DFT results

MoN₂Ti (space group P3̄m1), at 5 GPa by DFT-PBEsol (remark: doubtful) => average Fermi velocity 3.562 10⁵ m/s
Ba₂FeO₆V (space group Pmm2) by AM05+U => net magnetization 0.5 μ_B/atom
Au₂NNa (space group P4/mmm) by DFT (LDA) (remark: doubtful: it includes the strain energy of another functional's geometry) => enthalpy of formation 0.3 eV/atom
BiSbSe3, sheet, +2.4% biaxial strain in its plane by DFT (r2SCAN) => ΔE vs. the undeformed cell 8.986 meV/atom, mean normal membrane stress (tension positive) 2.041 N/m
AlC₂Ta₂Ti (space group P3m1), [112̄0], [0001] shear strain component = +1.12% by PET-MAD-S 1.6 (machine-learned potential) => ΔE vs. the undeformed cell 0.745 meV/atom, shearing stress (τ) 1.636 GPa
Ba₂Hf₃O₉Sr (space group Amm2), lattice fixed to that of Ba₂SrTi₃O₉ by DFT-PBEsol (remark: doubtful) => orientationally averaged effective hole mass (harmonic average) 0.565 m_0
Ca₂F₈SnSr (space group P4mm) by PBE+D3(BJ) => orientationally averaged effective hole mass (harmonic average) 1.671 m_0
In3Al3PAs5 (space group Cm) by PET-MAD-S 1.6 (machine-learned potential) (remark: without LO-TO splitting) => maximum zone-center phonon frequency (no LO-TO splitting) 385 1/cm
Ge₂SbScTe₅ (space group P3m1), -1% (0001) biaxial strain by rev-vdW-DF2 => V/N 29 Å^3/atom
Ba₂HfO₆Zr (space group P4/mmm) by DFT-PBE => V/N 15 Å^3/atom
ordered Ta₀.₄Nb₀.₆N (space group C2/m) by DFT-PBEsol => enthalpy of formation -1.1 eV/atom
hexagonal B₂Re (space group P6₃/mmc), uniaxial strain ε = -2% along [11̄00] by PBEsol+SOC => average DOS within approximately ±0.2 eV of the Fermi level 0.224 states/eV per atom
NiAs-type CuSn, uniaxial strain ε = -4.5% along [0001] by DFT-PBE (remark: doubtful) => ΔE vs. the undeformed cell 17.44 meV/atom
matlockite (PbFCl) (space group P4/nmm), at 4 GPa by DFT-PBEsol => V/N 19 Å^3/atom; vs measured: PbFCl (P4/nmm) at ambient pressure: volume = 20.31 Å³/atom (diffraction)
CoRh (space group P3m1) by DFT-PBE => net magnetization 0.9 μ_B/atom
cubic Cs₃Sb (space group Fm3̄m) by DFT (r2SCAN) => cell parameter a 9.220 angstrom, crystallographic density D_x 4.411 g/cm³, mean nearest-neighbour (NN) spacing 3.992 angstrom; vs measured: a = 9.12 Å (Cu3Al type, completely ordered cell), density = 4.4 g/cm³ (cubic)